Computed values

compound; space group; case; measured; functional; remark; result
orthorhombic AlAs2Ga2P; Imm2; -; -; r2SCAN; -; "lattice parameter a 3.961 Å; lattice parameter b 3.962 Å; lattice constant c 16.79 Å; calculated density 4.377 g/cm^3; average nearest-neighbor distance ⟨dNN⟩ 2.416 Å"
tetragonal HfP2V3; I4mm; -; -; r2SCAN; -; "lattice parameter a 3.552 Å; lattice constant c 13.27 Å; calculated density 7.802 g/cm^3; average nearest-neighbor distance ⟨dNN⟩ 2.501 Å"
trigonal CsH6IrPb; P3m1; -; -; r2SCAN; -; "lattice parameter a 5.155 Å; lattice constant c 6.131 Å; calculated density 6.336 g/cm^3; average nearest-neighbor distance ⟨dNN⟩ 1.898 Å"
double perovskite strontium aluminum tantalate; Fm-3m; -; a = 7.791 Å (double perovskite); HSE06; -; "lattice parameter a 7.785 Å; calculated density 6.747 g/cm^3; average nearest-neighbor distance ⟨dNN⟩ 2.089 Å; distance from strontium to the closest atom in its first coordination shell 2.752 Å; longest Sr–neighbour distance in the first coordination sphere 2.752 Å"
hexagonal Co2GeNiSi; P-6m2; at 6 GPa; -; r2SCAN; -; "lattice parameter a 3.721 Å; lattice constant c 4.869 Å; calculated density 7.887 g/cm^3; average nearest-neighbor distance ⟨dNN⟩ 2.308 Å; distance from germanium to the closest atom in its first coordination shell 2.435 Å; longest Ge–neighbour distance in the first coordination sphere 2.462 Å"
tetragonal HfSiO4 (hafnium silicate); I41/amd; +1.5% biaxial strain in the (001) plane; "unstrained HfSiO4 (hafnon, I41/amd): a = 6.57, c = 5.96 Å; unstrained HfSiO4 (tetragonal, I41/amd): density 7 g/cm³ (298 K)"; r2SCAN; -; "lattice parameter a 6.681 Å; lattice constant c 5.919 Å; calculated density 6.803 g/cm^3; average nearest-neighbor distance ⟨dNN⟩ 1.715 Å; distance from hafnium to the closest atom in its first coordination shell 2.155 Å; longest Hf–neighbour distance in the first coordination sphere 2.250 Å"
monoclinic Ga2PtRh3; P2/m; +2% biaxial strain in the (001) plane; -; r2SCAN; -; "lattice parameter a 4.627 Å; lattice parameter b 2.908 Å; lattice constant c 6.449 Å; calculated density 12.46 g/cm^3; average nearest-neighbor distance ⟨dNN⟩ 2.558 Å; distance from platinum to the closest atom in its first coordination shell 2.626 Å"
BaLaZnNbO6; P1; -; -; PBEsol; -; "lattice parameter a 5.663 Å; lattice parameter b 5.665 Å; lattice constant c 5.684 Å; calculated density 6.764 g/cm^3; average nearest-neighbor distance ⟨dNN⟩ 2.098 Å"
rhombohedral HfSe2 (hafnium diselenide); R-3m; at 1 GPa; HfSe2 (P-3m1) at ambient pressure: density 7.46 g/cm³; r²SCAN+D3(BJ); -; "lattice parameter a 3.728 Å; lattice constant c 18.63 Å; calculated density 7.474 g/cm^3; average nearest-neighbor distance ⟨dNN⟩ 2.656 Å; distance from hafnium to the closest atom in its first coordination shell 2.656 Å; longest Hf–neighbour distance in the first coordination sphere 2.656 Å"
CsRbHCl; R3m; +0.8% biaxial strain in the (0001) plane; -; HSE06; -; "lattice parameter a 4.664 Å; lattice constant c 22.76 Å; calculated density 2.960 g/cm^3; average nearest-neighbor distance ⟨dNN⟩ 3.223 Å; distance from rubidium to the closest atom in its first coordination shell 3.167 Å; longest Rb–neighbour distance in the first coordination sphere 3.310 Å"
PF3; Ama2; at 1.5 GPa; -; r²SCAN+D3(BJ); doubtful; "lattice parameter a 7.526 Å; lattice parameter b 7.878 Å; lattice constant c 4.045 Å; (V − V0)/V0 -13.04 %"
tetragonal RuTa3W2; P4/mmm; -; -; r2SCAN; -; "lattice parameter a 3.201 Å; lattice constant c 9.643 Å; calculated density 17.00 g/cm^3; average nearest-neighbor distance ⟨dNN⟩ 2.772 Å"
Ga2AlP2Sb; I-4m2; at 1.5 GPa; -; r2SCAN; -; "lattice parameter a 4.000 Å; lattice constant c 16.87 Å; calculated density 4.308 g/cm^3; average nearest-neighbor distance ⟨dNN⟩ 2.416 Å; distance from antimony to the closest atom in its first coordination shell 2.572 Å; longest Sb–neighbour distance in the first coordination sphere 2.572 Å"
MgCd2HgS4; Pm; -2.4% uniaxial strain along [001]; -; r2SCAN; -; "lattice parameter a 6.758 Å; lattice parameter b 4.191 Å; lattice constant c 6.965 Å; calculated density 4.865 g/cm^3; average nearest-neighbor distance ⟨dNN⟩ 2.494 Å; distance from magnesium to the closest atom in its first coordination shell 2.446 Å"
tetragonal ordered Sn0.1Ge0.3Si0.6; I-4m2; -1% uniaxial strain along [110]; -; r2SCAN; -; "lattice parameter a 3.955 Å; lattice constant c 28.20 Å; calculated density 3.804 g/cm^3; average nearest-neighbor distance ⟨dNN⟩ 2.407 Å; distance from tin to the closest atom in its first coordination shell 2.547 Å; longest Sn–neighbour distance in the first coordination sphere 2.547 Å"
TiVSi; P4/nmm; -; -; r2SCAN; -; "lattice parameter a 3.524 Å; lattice constant c 6.941 Å; calculated density 4.890 g/cm^3; average nearest-neighbor distance ⟨dNN⟩ 2.537 Å; distance from vanadium to the closest atom in its first coordination shell 2.492 Å; longest V–neighbour distance in the first coordination sphere 2.532 Å"
cubic GeN4Si2; Fd-3m; at 2.5 GPa; -; r2SCAN; -; "lattice parameter a 7.865 Å; calculated density 5.046 g/cm^3; average nearest-neighbor distance ⟨dNN⟩ 1.865 Å; distance from silicon to the closest atom in its first coordination shell 1.880 Å; longest Si–neighbour distance in the first coordination sphere 1.880 Å; (V − V0)/V0 -0.840 %"
trigonal CF2N2Sr2; P-3m1; -; -; r2SCAN; -; "lattice parameter a 4.032 Å; lattice constant c 8.355 Å; calculated density 3.574 g/cm^3; average nearest-neighbor distance ⟨dNN⟩ 1.953 Å"
HfZrNb2Si2; I4mm; -; -; r2SCAN; -; "lattice parameter a 3.820 Å; lattice constant c 14.73 Å; calculated density 7.908 g/cm^3; average nearest-neighbor distance ⟨dNN⟩ 2.737 Å"
monoclinic Ba2CaPbTe4; P2/m; -; -; r2SCAN; -; "lattice parameter a 8.272 Å; lattice parameter b 4.782 Å; lattice constant c 8.305 Å; calculated density 5.532 g/cm^3; average nearest-neighbor distance ⟨dNN⟩ 3.326 Å; interaxial angle β in the conventional cell 109.4 degrees"
Hf3ZrGe4Sb4; I4mm; at 1 GPa; -; r2SCAN; -; "lattice parameter a 5.366 Å; lattice constant c 17.20 Å; calculated density 9.415 g/cm^3; average nearest-neighbor distance ⟨dNN⟩ 2.824 Å; distance from hafnium to the closest atom in its first coordination shell 2.857 Å; longest Hf–neighbour distance in the first coordination sphere 3.132 Å"
TiNbRu2; P4/mmm; -; -; r2SCAN; -; "lattice parameter a 4.402 Å; lattice constant c 3.119 Å; calculated density 9.421 g/cm^3; average nearest-neighbor distance ⟨dNN⟩ 2.698 Å; distance from ruthenium to the closest atom in its first coordination shell 2.698 Å; longest Ru–neighbour distance in the first coordination sphere 2.698 Å"
trigonal As2GaIn2Sb; P3m1; -1.6% uniaxial strain along [0001]; -; r2SCAN; -; "lattice parameter a 4.340 Å; lattice constant c 10.48 Å; calculated density 5.543 g/cm^3; average nearest-neighbor distance ⟨dNN⟩ 2.580 Å; distance from gallium to the closest atom in its first coordination shell 2.442 Å; longest Ga–neighbour distance in the first coordination sphere 2.594 Å"
hexagonal GaInO3; -; at 3 GPa; GaInO3 (P63/mmc) at ambient pressure: a = 3.31, c = 12.039 Å (diffraction); r2SCAN; -; "lattice parameter a 3.305 Å; lattice constant c 11.98 Å; calculated density 6.812 g/cm^3; average nearest-neighbor distance ⟨dNN⟩ 1.978 Å; mean distance between the gallium site and the 5 closest atoms 1.924 Å"
orthorhombic B2NiY; Amm2; at 6 GPa; -; r2SCAN; -; "lattice parameter a 3.747 Å; lattice parameter b 4.747 Å; lattice constant c 5.877 Å; calculated density 5.376 g/cm^3; average nearest-neighbor distance ⟨dNN⟩ 1.947 Å; distance from yttrium to the closest atom in its first coordination shell 2.680 Å"
cubic AlO6Sr2Zr; Fm-3m; -; -; r2SCAN; -; "lattice parameter a 7.931 Å; calculated density 5.185 g/cm^3; average nearest-neighbor distance ⟨dNN⟩ 2.094 Å"
monoclinic ordered Zr0.5Ti0.5Te2; C2/m; +1.2% uniaxial strain along [100]; -; rVV10; -; "lattice parameter a 15.15 Å; lattice parameter b 3.914 Å; lattice constant c 6.812 Å; calculated density 6.003 g/cm^3; average nearest-neighbor distance ⟨dNN⟩ 2.847 Å; distance from zirconium to the closest atom in its first coordination shell 2.913 Å"
monoclinic AlBiO3; C2/m; -; AlBiO3 (perovskite, R3c): density 8.201 g/cm³ (from unit-cell volume); HSE06; -; "lattice parameter a 9.667 Å; lattice parameter b 3.890 Å; lattice constant c 6.566 Å; calculated density 7.726 g/cm^3; average nearest-neighbor distance ⟨dNN⟩ 1.924 Å; interaxial angle β in the conventional cell 98.68 degrees"
rhombohedral ordered Mg0.6Hg0.4Te; R3m; -; -; HSE06; -; "lattice parameter a 4.610 Å; lattice constant c 56.06 Å; calculated density 5.370 g/cm^3; average nearest-neighbor distance ⟨dNN⟩ 2.809 Å; distance from mercury to the closest atom in its first coordination shell 2.832 Å; longest Hg–neighbour distance in the first coordination sphere 2.844 Å"
Au3Ag4; Immm; +2.4% uniaxial strain along [010]; -; r2SCAN; -; "lattice parameter a 2.855 Å; lattice parameter b 4.252 Å; lattice constant c 20.12 Å; calculated density 13.90 g/cm^3; average nearest-neighbor distance ⟨dNN⟩ 2.855 Å; distance from silver to the closest atom in its first coordination shell 2.855 Å"
trigonal Hg2MgTe6Zn3; P3m1; -2.4% uniaxial strain along [0001]; -; HSE06; -; "lattice parameter a 4.501 Å; lattice constant c 21.56 Å; calculated density 6.088 g/cm^3; average nearest-neighbor distance ⟨dNN⟩ 2.699 Å; distance from mercury to the closest atom in its first coordination shell 2.789 Å; longest Hg–neighbour distance in the first coordination sphere 2.801 Å"
rhombohedral Li3NbS3Te; R3m; -; -; r2SCAN; -; "lattice parameter a 9.027 Å; lattice constant c 10.04 Å; calculated density 2.372 g/cm^3; average nearest-neighbor distance ⟨dNN⟩ 2.390 Å"